Computed values

## Be3Zn3S4Se2 (space group Cm)
PBE results
calculated energy gap: 2.86 eV

## θ-Al2Cu
rVV10 results
calculated energy gap: 0.00 eV
observed: band gap = 0 eV (Al2Cu type, a metal, no gap)

## In2GaSc3N6 (space group P31m)
HSE06 results
calculated energy gap: 2.62 eV

## (001)-oriented palladium monosilicide surface (space group P2_13), thickness t = 4.9 Å
optB88-vdW results
calculated energy gap: 0.00 eV
observed: bulk PdSi (B31, Pnma): band gap = 0 eV (a metal, no gap)

## ZrNiAl (space group P-62m)
PBE results
calculated energy gap: 0.00 eV

## (10-10)-oriented InAlO3 surface (space group P6_3/mmc), thickness t = 11.3 Å
HSE06@PBE results
calculated energy gap: 2.91 eV

## Ge3Si7 (space group Imm2)
GFN1-xTB (tight binding) results
calculated energy gap: 0.35 eV
observed: Si0.7Ge0.3 (alloy, amorphous): optical gap = 1.55 eV (film, hydrogenated (a-Si1-xGex:H), glow discharge)

## Sr4Sn2BiSbP4 (space group I4mm)
PBE results
calculated energy gap: 0.00 eV

## bcc Fe (space group Im-3m), (110) surface, 9.9 Å film
r²SCAN results
calculated energy gap: 0.00 eV
observed: bulk Fe (Im-3m): band gap = 0 eV (a metal, no gap)

## WSTe, nanosheet
r²SCAN results
calculated energy gap: 1.26 eV

## CdMg4Te5 (space group Cm)
PBEsol results
calculated energy gap: 1.64 eV

## Sb4S3Se3 (space group Pmc21)
PBE0@PBE results
calculated energy gap: 1.96 eV
observed: Sb4S3Se3 (alloy, Pnma): band gap = 1.33 eV (nanostructure, optical absorption)

## (100)-oriented HInO2 surface (space group Pmn2_1), thickness t = 13.3 Å
PBE results
calculated energy gap: 1.53 eV
observed: HInO2 (Pmn21): optical gap = 3.7 eV (at an unstated temperature, by diffuse reflectance, on a powder)

## CuAu-ordered GaAlAs2 (space group P-4m2)
HSE06+D4 results
calculated energy gap: 1.85 eV

## Cu3TaSe3S (space group R3m)
r²SCAN results
calculated energy gap: 1.78 eV

## weberite-type Na2NiAlF7
optB88-vdW results
calculated energy gap: 1.57 eV